First-principles data

Cu$_2$CaGeSe$_4$ (#121) / DFT (PBEsol) / V/N 23.5 Å^3/atom
BaSrAgSb (#216) / DFT (LDA) / V/N 30.8 Å^3/atom
rutile-type palladium(II) fluoride / DFT (PBEsol) (remark: doubtful: a missing or small moment may come from starting with too little spin, or none) / V/N 13.5 Å^3/atom [expt.: volume 13.64 Å³/atom (diffraction)]
Al$_4$AsSb$_3$ (#38) / hybrid DFT (HSE06) / V/N 27.7 Å^3/atom
SiGe$_4$ (#166), +1% biaxial strain in the (11-20) plane / Tersoff (force field) / V/N 22.4 Å^3/atom
Lu2BiO2 (I4/mmm), at 2.5 GPa / DFT (PBEsol) / V/N 18.1 Å^3/atom
SnHfMoS6 (P3m1) / rVV10 / V/N 21.6 Å^3/atom
Cs$_2$BaCdAs$_2$ (#115) / SevenNet-0 (machine-learned potential) (remark: doubtful: it relaxed to a cell whose proportions differ from the given one's by over 8%) / V/N 39.2 Å^3/atom